DFT results

CaLa₃Ti₄O₁₂ (space group Pm)
functional: DFT (PBEsol)
density of states N(E) averaged over approximately EF ± 0.4 eV: 0.391 states/eV per atom

Nb₄WAl (space group C2/m)
functional: hybrid DFT (HSE06)
atomic volume: 17.3 Å^3/atom

CoCu₄ (space group R3̄m)
functional: MEAM (force field)
Voigt–Reuss–Hill shear modulus: 56.50 GPa
Young's modulus (Voigt–Reuss–Hill average): 151.7 GPa
C11: 257.0 GPa
C12: 120.6 GPa
C13: 107.1 GPa
C33: 261.8 GPa

Ba₂MgBi₂ (space group Ibam)
functional: DFT (PBEsol)
remark: doubtful
harmonic mean of the directional hole effective masses: 0.266 m_e

CoGeTe (space group Pbca), neutral Te-on-Ge antisite, 24-atom cell, from the pure elements
functional: AM05
remark: doubtful: it includes the strain energy of another functional's geometry
defect formation energy: 0.85 eV

LaCo2P2 (space group P4/nmm), (100) surface, 8.0 Å film
functional: DFT (r2SCAN)
WF: 3.81 eV

BaPb₃(0001) slab (space group R3̄m), 14.2 Å thick film
functional: optB88-vdW
theoretical band gap: 0.00 eV
observed: bulk BaPb3 (R-3m): band gap 0 eV (a metal, no gap)

FePS (space group P2₁/c), P-site Si, dopant: Si, 6.25%
functional: DFT (r2SCAN)
lattice parameter along the a axis: 5.507 Å
length of lattice vector b: 5.496 Å
unit-cell parameter c: 5.548 Å
mean distance between the dopant and its 4 nearest neighbours: 2.310 Å
relative change in mean atomic volume: 0.258 %

In3Al5P6As2 (space group Pm), Pb substituting for In (site 2 of 3), 1 in 6
functional: hybrid DFT (HSE06)
remark: doubtful: it includes the strain energy of another functional's geometry
ΔE_sub: 1.91 eV

Cd₅HgSe₄Te₂ (space group Cm)
functional: DFT (r2SCAN)
lattice parameter along the a axis: 16.43 Å
length of lattice vector b: 4.447 Å
unit-cell parameter c: 10.57 Å

CaCuSn(101̄0) slab (space group P6̄2m), 12.7 Å thick film
functional: DFT (r2SCAN)
WF: 3.01 eV

ordered Ba₀.₁₂₅Ca₀.₈₇₅Pb₂ (space group Pm)
functional: DFT (r2SCAN)
theoretical band gap: 0.00 eV

MgZn2O3 (space group P-3m1), (11-20) surface, 9.0 Å film
functional: hybrid DFT (HSE06)
theoretical minimum direct energy gap: 2.316 eV
observed: MgZn2O3 (alloy, P63mc): band gap 3.99 eV (film, optical transmission)

InGa₂P₂Sb (space group Imm2)
functional: SevenNet-0 (machine-learned potential)
remark: without LO-TO splitting
highest-frequency Γ mode without LO–TO splitting: 308 cm^-1

FePt₅Zn₄ (space group P4/mmm)
functional: HSE12
density of states N(E) averaged over approximately EF ± 0.2 eV: 0.198 states/eV per atom
spin polarization near the Fermi level: -9.70 %
largest on-site spin moment: 3.528 μ_B

YZr₅N₆(0 1 0) slab (space group C2/m), 9.7 Å thick film
functional: PET-OMat-S (machine-learned potential)
specific surface energy: 2.51 J/m2

ZnSe(1 0 0) slab (space group Pmmn), 4.0 Å thick film
functional: DFT (PBEsol)
E_vac − E_CBM: 3.53 eV
observed: ZnSe (F-43m): electron affinity 4.09 eV (300 K)

MnAl₆ (space group Cmcm), Al-site Au (site 1 of 3), 1-in-24 replacement
functional: HSEsol
density of states N(E) averaged over approximately EF ± 0.4 eV: 0.247 states/eV per atom

MgCN₂ (space group R3̄m)
functional: MS0
theoretical largest spacing between adjacent energy levels near the Fermi level: 4.386 eV
theoretical HOMO-LUMO gap: 4.386 eV

PdAu₇ (space group Fm3̄m)
functional: DFT (LDA)
density of states N(E) averaged over approximately EF ± 0.4 eV: 0.288 states/eV per atom

La₄Se₃SO₄ (space group Cm)
functional: vdW-DF2
remark: doubtful: it includes the strain energy of another functional's geometry
energy relative to the composition-weighted average of LaSO and LaSeO in their Cmce forms: 4.319 meV/atom

CaMg₂Cu₄ (space group I4/mmm), neutral Ca vacancy, 28-atom host supercell, chemical potentials taken from the elemental phases
functional: PET-OMAD-S (machine-learned potential)
defect formation energy: 2.77 eV

Hf₄BC₃ (space group Pm3̄m)
functional: DFT (LDA)
density of states N(E) averaged over approximately EF ± 0.4 eV: 0.260 states/eV per atom

Sc₄NiIn₃ (space group P4/mmm), neutral Sc-on-In antisite defect (site 2 of 2), 32-atom host supercell, chemical potentials taken from the elemental phases
functional: r2SCAN+rVV10
remark: doubtful: it includes the strain energy of another functional's geometry
defect formation energy: 0.98 eV

Au₅Cu₂(1 1 0) slab (space group C2/c), 8.9 Å thick film
functional: DFT (PBEsol)
WF: 5.09 eV

LaTaN₂O (space group Pmc2₁)
functional: TASK
theoretical largest spacing between adjacent energy levels near the Fermi level: 1.979 eV
theoretical HOMO-LUMO gap: 1.979 eV
observed: LaTaN2O (phase not stated): optical gap 2.0 eV (powder, diffuse reflectance onset)

Sc₂CoSiGe(0 0 1) slab (space group C2/m), 8.3 Å thick film
functional: DFT (LDA)
remark: doubtful: it includes the strain energy of another functional's geometry
specific surface energy: 1.55 J/m2

Co (space group Fm-3m)
functional: MS-B86bl
density of states N(E) averaged over approximately EF ± 0.4 eV: 0.716 states/eV per atom
spin polarization near the Fermi level: -54.86 %
largest on-site spin moment: 1.786 μ_B
observed: Co (cubic close-packed (fcc), nanocrystalline, Fm-3m): ordered moment 1.8 μB (film, 21.6 nm, for Co, 300 K, SQUID magnetometry)

KAuCdS₂ (space group P2/c)
functional: DFT (r2SCAN)
theoretical minimum direct energy gap: 2.818 eV

MgPb₂SnSe₄ (space group P1̄), neutral Se vacancy (next to 2 Mg, 3 Pb and 1 Sn), supercell size: 32 atoms
functional: DFT (PBEsol)
theoretical largest spacing between adjacent energy levels near the Fermi level: 0.324 eV
theoretical HOMO-LUMO gap: 0.324 eV

Mg₂IrCuO₆ (space group R3)
functional: AM05
density of states N(E) averaged over approximately EF ± 0.4 eV: 0.587 states/eV per atom

Ag₈Cu(0 0 1) slab (space group P1̄), 12.2 Å thick film
functional: hybrid DFT (HSE06)
WF: 4.04 eV